Simulation summary

Sr2ZrSnO6 in I4/m by PBE0@PBE -> calculated smallest direct gap 6.444 eV
Al1 Ga1 P2 in P-4m2, under biaxial strain of +1% in the (001) plane by GGA-PBE -> volume 21 Å³ per atom
As4 Ga3 P2 Sb3 in Cm by PET-OMat-S (machine-learned potential) -> bulk modulus 47 GPa
Mo1 Se4 W1, 2D sheet by r2SCAN meta-GGA -> mean electron mass 0.42 electron masses
BaPbSr2Hf4O12 in I4/mmm by PBE0@PBE -> calculated smallest direct gap 6.035 eV
Al2 N3 Y1 in Cmc2<sub>1</sub>, uniaxial [010] strain of +2%, laterally clamped by SevenNet-0+D3(BJ) (machine-learned potential) -> energy relative to the unstrained cell 3.703 meV/atom, uniaxial stress, positive in tension 4.757 GPa
Al2 Cs1 Ge2 La1 in Pmm2 by PET-MAD-S 1.6 (machine-learned potential) -> volume 27 Å³ per atom
Co10 Fe3 Pt1 in P3m1, under biaxial strain of +2% in the (0001) plane by r2SCAN meta-GGA -> density of states within about 0.4 eV of the Fermi level 0.915 states/eV per atom, spin polarisation near the Fermi level -71.11 %, largest spin moment on one atom 2.915 μB
Al1 Ga1 O8 Sc2 Si1 in Cm, under biaxial strain of -1% in the (010) plane by GGA-PBEsol -> volume 10 Å³ per atom
Br8 F1 N1 Tl12 in P4/m by HSE06@PBE -> calculated band gap 1.7 eV
VReS4 in P-6m2, on the lattice of WReS4 by MS2 -> net moment 0.2 μB per atom
wurtzite GaN by GFN1-xTB (tight binding) (remark: without LO-TO splitting) -> top optical phonon 461 cm⁻¹ [experiment: highest zone-centre phonon 692 cm⁻¹ (300 K, inelastic x-ray scattering)]
Mo1 Pd1 Se4 in P2/m by r2SCAN+rVV10 -> mean distance from the Pd site to its 6 nearest neighbours 2.541 Å
W4Se7Te in P3m1, -1.2% biaxial strain in the (0001) plane by PBE+D3(BJ) -> lowest optical phonon at the zone centre (negative if imaginary) 18.27 cm⁻¹
Al6 Re1 in Cmcm by TPSS -> density of states within about 0.4 eV of the Fermi level 0.247 states/eV per atom
SnBeSe2 in R-3m by GGA-PBE (remark: doubtful) -> elastic constant C44 44.11 GPa, Poisson's ratio (Hill average) 0.295, longitudinal speed of sound in a polycrystal 4.504 km/s, transverse speed of sound in a polycrystal 2.428 km/s, elastic Debye temperature 291.0 K
B3 O6 Sc1 in C2 by GGA-PBE -> density 2.417 g/cm³, mean distance to the nearest neighbour 1.445 Å, lattice constant a 6.101 Å, lattice constant b 5.984 Å, β of the conventional cell 92.80 °, mean distance from the Sc site to its 6 nearest neighbours 2.179 Å
S2 Se2 V1 W1 in P-6m2 by revPBE -> calculated band gap 0.0 eV
Pb2TiNbO6 in P4/mmm, at 2.5 GPa by GGA-PBEsol -> volume 12 Å³ per atom
Cr1 O6 Pr1 Te1 in P-31c by PBE+U -> lattice constant a 5.233 Å, lattice constant c 10.33 Å
Ag3 Mn1 in Pmm2 by GGA-PBE -> net moment 1.0 μB per atom
Cd1 Mg2 O3 in C2/m, (100) biaxial strain, ε<sub>∥</sub> = +1.5%, ε<sub>⊥</sub> = 0 by PET-OMAD-S (machine-learned potential) -> energy relative to the unstrained cell 5.006 meV/atom, mean in-plane stress, positive in tension 4.795 GPa
Al5 As1 P4 in I-4, under biaxial strain of -2% in the (001) plane by PET-OMAD-S (machine-learned potential) -> energy relative to the unstrained cell 5.994 meV/atom, mean in-plane stress, positive in tension -2.375 GPa
Ni1 Sb1 Sc1 in F-43m, with the lattice vectors of LuNiSb by MACE-MPA-0 (machine-learned potential) -> lowest optical phonon at the zone centre (negative if imaginary) 173.8 cm⁻¹
alpha-Si<sub>3</sub>N<sub>4</sub>, under biaxial strain of -0.5% in the (0001) plane by GFN1-xTB (tight binding) -> volume 11 Å³ per atom [experiment: unstrained Si3N4 (P31c): volume 10.49 Å³/atom (diffraction)]
CuPt-ordered GaAlAs<sub>2</sub> in R3m, uniaxial [0001] strain of -0.75% by DFT-LDA -> energy relative to the unstrained cell 0.527 meV/atom, uniaxial stress, positive in tension -0.985 GPa
delafossite CuInO2 in R-3m, +1.5% biaxial strain in the (0001) plane by r2SCAN meta-GGA -> lowest optical phonon at the zone centre (negative if imaginary) 127.4 cm⁻¹
Ag2 Al8 Pt1 Ru1 in C2 by PET-OMat-S (machine-learned potential) -> bulk modulus 106 GPa
Al2AsSb in P3m1 by r2SCAN meta-GGA -> elastic constant C13 29.59 GPa, elastic constant C33 138.9 GPa, elastic constant C44 29.76 GPa, Poisson's ratio (Hill average) 0.258, Vickers hardness (empirical estimate) 5.535 GPa, longitudinal speed of sound in a polycrystal 5.312 km/s
ilmenite-type MnSnO<sub>3</sub>, under biaxial strain of +1.5% in the (0001) plane by mBJ -> net moment 0.0 μB per atom
GeSiO4 in I-4 by MACE-MPA-0+D3(BJ) (machine-learned potential) -> elastic constant C44 21.75 GPa, Poisson's ratio (Hill average) 0.159, longitudinal speed of sound in a polycrystal 4.402 km/s, transverse speed of sound in a polycrystal 2.802 km/s, elastic Debye temperature 368.5 K
Pd1 Si2 Ti1 in P2<sub>1</sub>/m, under biaxial strain of +0.8% in the (100) plane by GGA-PBE -> longest distance from Ti to its first shell of neighbours 2.783 Å, strain normal to the (100) plane -0.843 %